Computed values

According to PET-OMAD-S+D3(BJ) (machine-learned potential), In₂PAs (space group P3m1, no. 156) has an elastic stiffness c44 of 23.37 GPa, a Voigt-Reuss-Hill Poisson ratio ν_VRH of 0.315, a Vickers hardness HV from an empirical formula of 4.072 GPa, a polycrystalline longitudinal elastic wave velocity vl of 4.320 km/s, a vt (polycrystal) of 2.243 km/s and an elastic Debye temperature θD of 252.3 K.
According to PBEsol, W has an elastic stiffness c44 of 152.1 GPa, a Voigt-Reuss-Hill Poisson ratio ν_VRH of 0.292, a polycrystalline longitudinal elastic wave velocity vl of 5.256 km/s, a vt (polycrystal) of 2.848 km/s and an elastic Debye temperature θD of 377.8 K. When it is measured, the C44 is 151.5 GPa (single crystal), the Poisson's ratio is 0.28 (bulk), the longitudinal speed of sound is 5200 m/s (typical value), the transverse speed of sound is 2.89 km/s (ultrasonic) and the Debye temperature is 310 K (3-layer polytype, calorimetric, Debye curve fitted where Cm = half of 3R).
At the PET-OMAD-S (machine-learned potential) level, LiCu₄PAs₂ (space group P4/mmm, no. 123) shows an elastic stiffness c44 of 5.60 GPa.
At the MACE-MPA-0 (machine-learned potential) level, SrPbHf₂O₆ (space group P4/mmm, no. 123) shows an elastic stiffness c44 of 74.89 GPa, a Voigt-Reuss-Hill Poisson ratio ν_VRH of 0.272, a polycrystalline longitudinal elastic wave velocity vl of 5.760 km/s, a vt (polycrystal) of 3.221 km/s and an elastic Debye temperature θD of 440.1 K.
At the PET-OMAD-S (machine-learned potential) level, Al3As2Sb (space group I-4m2) shows an elastic stiffness c44 of 42.77 GPa, a Voigt-Reuss-Hill Poisson ratio ν_VRH of 0.273, a Vickers hardness HV from an empirical formula of 4.889 GPa, a polycrystalline longitudinal elastic wave velocity vl of 5.138 km/s, a vt (polycrystal) of 2.872 km/s and an elastic Debye temperature θD of 326.2 K.
At the PBEsol level, Al₃PSb₂ (space group P3m1, no. 156) (lattice fixed to that of Al₃AsSb₂) shows an elastic stiffness c44 of 25.51 GPa.
According to PET-OMAD-S (machine-learned potential), Ta2W3C2N3 (space group P3m1) has an elastic stiffness c44 of 211.3 GPa.
According to MACE-MPA-0 (machine-learned potential), Cr₃Fe₃Ge₂ (space group P6̄m2, no. 187) has an elastic stiffness c44 of 43.84 GPa.
According to MACE-MPA-0 (machine-learned potential), YSc2InN4 (space group P4/mmm) has an elastic stiffness c44 of 133.7 GPa, a Voigt-Reuss-Hill Poisson ratio ν_VRH of 0.219, a polycrystalline longitudinal elastic wave velocity vl of 7.837 km/s, a vt (polycrystal) of 4.700 km/s and an elastic Debye temperature θD of 661.8 K.
At the SevenNet-l3i5 (machine-learned potential) level, ScIn2AlO6 (space group R3) shows an elastic stiffness c44 of 70.83 GPa, a Voigt-Reuss-Hill Poisson ratio ν_VRH of 0.315, a polycrystalline longitudinal elastic wave velocity vl of 6.864 km/s, a vt (polycrystal) of 3.570 km/s and an elastic Debye temperature θD of 524.2 K.
According to MACE-MPA-0 (machine-learned potential), TaSiC2 (space group P3m1) has an elastic stiffness c44 of 41.49 GPa.
At the LDA level, NbTa (space group Pm3̄m, no. 221) shows an elastic stiffness c44 of 43.21 GPa, a Voigt-Reuss-Hill Poisson ratio ν_VRH of 0.387, a polycrystalline longitudinal elastic wave velocity vl of 4.570 km/s, a vt (polycrystal) of 1.959 km/s and an elastic Debye temperature θD of 254.5 K. As measured, NbTa (alloy, Im-3m) has a Debye temperature of 239 K (calorimetric, T³ term of normal-state heat capacity).